{"formula": "Cu3Au-type Pt3Sn", "case": "+1% biaxial strain in the (001) plane", "xc": "HSE", "computed band gap [eV]": 0.00}
{"formula": "RbCl2F", "sg": "P4/mmm", "case": "+1% uniaxial strain along [100], other dimensions held", "xc": "B3LYP", "computed band gap [eV]": 4.19}
{"formula": "thallium cadmium indium chloride (TlCdInCl6)", "sg": "P312", "case": "on the lattice of TlHgInCl6", "xc": "HSE", "computed band gap [eV]": 4.40}
{"formula": "magnesium cadmium sulfide (MgCdS2)", "sg": "I-42d", "xc": "HSE", "computed band gap [eV]": 3.25}
{"formula": "rubidium zinc chloride (Rb2ZnCl4)", "sg": "I4/mmm", "xc": "rSCAN", "computed band gap [eV]": 3.91}
{"formula": "K2BeGeTe4", "sg": "I-4", "case": "+1% biaxial strain in the (001) plane", "xc": "DD-r2SCANH", "computed band gap [eV]": 1.82}
{"formula": "wolframite-type nickel(II) molybdate", "sg": "P2/c", "case": "-2% biaxial strain in the (010) plane", "xc": "HSE12s", "remark": "not the ground state", "computed band gap [eV]": 3.75, "measured": "unstrained NiMoO4 (P2/c): band gap 1.7 eV (polycrystal, 295 K, optical reflectance edge)"}
{"formula": "indium gallium antimonide (In5GaSb6)", "sg": "P-4m2", "xc": "B3PW91", "remark": "doubtful: the run may have ended in a false, metastable or unconverged electronic or spin state", "computed band gap [eV]": 0.24}
{"formula": "GeRu2O6", "sg": "P-31m", "xc": "GGA-PBEsol", "computed band gap [eV]": 0.00}
{"formula": "beryllium mercury zinc selenide (BeHg2Zn2Se5)", "sg": "I-4m2", "xc": "GW (G0W0 from r2SCAN)", "computed band gap [eV]": 1.27}
{"formula": "intermetallic NbRhNi2", "sg": "P4/mmm", "xc": "rSCAN", "computed band gap [eV]": 0.00}
{"formula": "In2Al5As4Sb3", "sg": "R3m", "xc": "revPBE0+SOC", "computed band gap [eV]": 0.72}
{"formula": "Cd4SeTe3", "sg": "Pm", "xc": "HSE", "computed band gap [eV]": 1.30}
{"formula": "MgScPtAg", "sg": "F-43m", "xc": "LDA", "computed band gap [eV]": 0.00}
{"formula": "intermetallic W5Cu", "sg": "Cmmm", "xc": "HSE", "computed band gap [eV]": 0.00}
{"formula": "Cd6TeS5", "sg": "Cm", "xc": "HSE06+D3(BJ)", "computed band gap [eV]": 1.52}
{"formula": "tin silicide (SnSi9)", "sg": "Imm2", "case": "on the lattice of GeSi9", "xc": "HSE", "computed band gap [eV]": 0.67}
{"formula": "intermetallic WPtAg", "sg": "P4/nmm", "case": "+2.4% biaxial strain in the (001) plane, other dimensions held", "xc": "HSEsol", "computed band gap [eV]": 0.00}
{"formula": "barium tin lead oxide (BaSnPbO3)", "sg": "Cc", "xc": "DD-RSH-CAM", "computed band gap [eV]": 2.67}
{"formula": "barium silver sulfide (BaAg2S2)", "sg": "P-3m1", "xc": "r²SCAN", "computed band gap [eV]": 1.38}
{"formula": "trimagnesium dinitride (Mg3N2)", "sg": "P63/mmc", "case": "-2.25% biaxial strain in the (0001) plane", "xc": "HSE", "computed band gap [eV]": 2.61, "measured": "unstrained Mg3N2 (Ia-3): band gap 2.8 eV"}
{"formula": "Ba2Ag2SeTeF2", "sg": "P4mm", "xc": "DD-RSH-CAM", "computed band gap [eV]": 2.84}
{"formula": "Mg6SeTe5", "sg": "R3", "case": "+3% biaxial strain in the (10-10) plane", "xc": "HSE", "computed band gap [eV]": 2.79}
{"formula": "intermetallic TiNiCuAl", "sg": "P-6m2", "case": "on the lattice of ZrNiCuAl", "xc": "HSE", "computed band gap [eV]": 0.00}
{"formula": "yttrium gold silicide (YAuSi)", "sg": "P63mc", "xc": "HISS+SOC", "computed band gap [eV]": 0.00}
{"formula": "HgZn3Se2Te2", "sg": "P3m1", "case": "+3% uniaxial strain along [11-20], other dimensions held", "xc": "r²SCAN", "remark": "doubtful: the gap is so narrow that the bands may be crossed or inverted", "computed band gap [eV]": 0.06}
{"formula": "2H-CuGaO2", "sg": "P63/mmc", "xc": "HSE", "computed band gap [eV]": 2.45, "measured": "CuGaO2 (delafossite): optical gap 3.6 eV (direct absorption edge)"}
{"formula": "CaAgAsO4", "sg": "Cmcm", "xc": "HSE", "computed band gap [eV]": 3.11}
{"formula": "intermetallic Ta2VMo3", "sg": "P4/mmm", "case": "on the lattice of Ta2NbMo3", "xc": "HSE", "computed band gap [eV]": 0.00}
{"formula": "infinite-layer SrCuO2", "sg": "P4/mmm", "case": "+3.6% uniaxial strain along [110], other dimensions held", "xc": "MGGAC", "computed band gap [eV]": 0.00, "measured": "unstrained SrCuO2 (Cmcm): band gap 1.42 eV (single crystal, 300 K, polarized absorption)"}
{"formula": "ScSbO4", "sg": "Cmmm", "case": "-3% biaxial strain in the (010) plane", "xc": "HSE", "computed band gap [eV]": 4.07}
{"formula": "intermetallic Ti2Mn3Fe", "sg": "R-3m", "xc": "r²SCAN", "remark": "doubtful", "computed band gap [eV]": 0.00}